Calculated properties

We ran HSE06 hybrid DFT on CsCl2 (I4/mmm) (-1.5% uniaxial strain along [100], other dimensions held) and found that its theoretical lowest direct bandgap is 3.337 eV.
When chalcopyrite ZnSiP2 (at 2.5 GPa) is calculated with PBE0, the theoretical lowest direct bandgap is 2.594 eV. When ZnSiP2 (chalcopyrite, I-42d) at ambient pressure is measured, the smallest direct gap is 2.98 eV (A transition, pseudodirect material).
When SrBaAs2 (#187) (with the lattice vectors of BaCaAs2) is calculated with HSE06 hybrid DFT, the theoretical lowest direct bandgap is 1.131 eV.
When CsClF (I4/mmm) is calculated with DD-r2SCANH, the theoretical lowest direct bandgap is 7.016 eV.
We ran DFT-LDA on NiAs-type MgTe (+3% shear deformation between [1-100] and [11-20]) and found that its theoretical lowest direct bandgap is 2.024 eV. When unstrained MgTe (F-43m) is measured, the band gap is 3.67 eV (2 K).
When Li4Rb2PSb (#25) is calculated with DFT (PBEsol), the theoretical lowest direct bandgap is 0.613 eV.
We ran DSH on AlRb3H6 (#225) and found that its theoretical lowest direct bandgap is 5.835 eV.
We ran DFT-LDA on ZnO (P42/mnm) and found that its theoretical lowest direct bandgap is 0.734 eV. When ZnO (P63mc) is measured, the band gap is 3.2 eV (300 K).
We ran rVV10 on HfBiCuS4 (#74) and found that its theoretical lowest direct bandgap is 0.602 eV.
We ran TPSSh on TaAu3Se4 (#215) and found that its theoretical lowest direct bandgap is 1.718 eV.
We ran DFT (PBEsol) on LiVO3 (Cm) and found that its theoretical lowest direct bandgap is 2.930 eV. Experiment gives LiVO3 (C2/c) a band gap of 3.1 eV (powder, 295 K, diffuse reflectance).
We ran MS0 on SnSi2Ge3 (#156) (-1.5% equibiaxial strain in (0001)) (remark: doubtful: the gap is so narrow that the bands may be crossed or inverted) and found that its theoretical lowest direct bandgap is 0.095 eV.